## TiWOs2B2 in P-62m, no spin
r²SCAN results
bulk modulus: 329 GPa

## La2BiH3 in I4/mcm
r2SCANh results
net magnetic moment: 0.00 μB per atom

## MoN2 in P63/mmc
PBE results
density: 7.18 g/cm³
energy above competing phases: 21 meV/atom
cohesive energy: 5.92 eV/atom

## CsPbZrF7 in Cmcm
r²SCAN results
density: 4.92 g/cm³
energy above competing phases: 14 meV/atom
cohesive energy: 4.98 eV/atom

## CdPt2Ni2 in I4/mmm
r²SCAN results
net magnetic moment: 0.00 μB per atom

## LiCsSO4 in Pna21
DD-r2SCANH with spin-orbit coupling results
excess of the least direct gap over the band gap by DD-r2SCANH: 0.00 eV

## Ruddlesden-Popper Al2Sm2SrO7
HSE06 results
remark: 4f levels left out
calculated least direct gap: 5.42 eV

## Ni9O10 in C2/m
PBE+U results
remark: the magnetic order is undecided
net magnetic moment: 0.21 μB per atom

## Hg3Te2I2 in I213
r²SCAN results
formation energy: -0.31 eV per atom

## CdMgS2 in F-43m
r²SCAN results
volume: 24.0 Å³ per atom

## CrBeO3H in P-3m1
r2SCAN+rVV10 results
density: 3.91 g/cm³
energy above competing phases: 47 meV/atom
cohesive energy: 5.37 eV/atom

## Ag3TcCs4P4 in P-43m
r²SCAN results
largest atomic moment: 1.19 μB
magnetisation: 0.00 T
lead of parallel spins over the best other order: -41.7 meV per magnetic atom

## Cr2RbCl5 in Cmmm
r2SCAN+U+rVV10 results
formation energy: -1.58 eV per atom

## BaZrB2O6 in C2/c
HSE06 results
calculated least direct gap: 5.30 eV

## In2ZnSe4 in P-42m
r2SCAN+rVV10 results
volume: 26.8 Å³ per atom
experiment: In2ZnSe4 (I-4): volume = 26.60 Å³/atom (diffraction)

## Mn(HF2)2 in Fddd
r2SCAN+U+rVV10 results
formation energy: -2.23 eV per atom

## HfCu2Br6 in R-3
HSE06 results
calculated least direct gap: 3.25 eV

## Pd2ZrLi2As2 in R-3m
r²SCAN results
density: 7.01 g/cm³
cohesive energy: 4.07 eV/atom
states at Fermi level: 0.20 per eV per atom

## NaIr2As2 in I4/mmm
r2SCAN+rVV10 results
net magnetic moment: 0.00 μB per atom

## RuO2 in P42/mnm
PBEsol results
calculated band gap: 0.00 eV
experiment: band gap = 0 eV (a metal, no gap)

## ReF4 in C2/m
r²SCAN results
density: 5.88 g/cm³
energy above competing phases: 52 meV/atom
cohesive energy: 4.37 eV/atom
experiment: ReF4 (tetragonal): density = 7.49 g/cm³ (298 K)

## Sn3RhRu5Mg3 in I-4m2
r²SCAN results
formation energy: -0.23 eV per atom

## NaAsS2 in P21/c
r2SCAN+rVV10 results
formation energy: -0.72 eV per atom

## Co3FeMn6 in P4/nmm
r²SCAN results
density: 7.39 g/cm³
cohesive energy: 3.98 eV/atom
states at Fermi level: 0.21 per eV per atom

## MgBeSi3C4 in P3m1
PBE results
calculated least direct gap: 3.00 eV

## InCuK2P2 in Ibam
HSE06 results
calculated band gap: 1.04 eV

## Fe2Ir2Al in I4/mmm
r²SCAN results
net magnetic moment: 1.46 μB per atom

## CsTaTe3 in P63/mmc
r²SCAN results
density: 6.19 g/cm³
energy above competing phases: -67 meV/atom
cohesive energy: 3.84 eV/atom
states at Fermi level: 0.348 per eV per atom

## ScFeO3 in R3m
HSE06 results
calculated least direct gap: 3.28 eV
density: 4.40 g/cm³

## Cd9Ba2Li8 in R-3m, spin-unpolarized
r²SCAN results
volume: 23.4 Å³ per atom

## MnTl2Cl6 in Fm-3m
r²SCAN results
largest atomic moment: 2.88 μB
magnetisation: 0.00 T
lead of parallel spins over the best other order: -4 meV per magnetic atom

## Bi3S4Br in C2/m
r2SCAN+rVV10 results
net magnetic moment: 0.00 μB per atom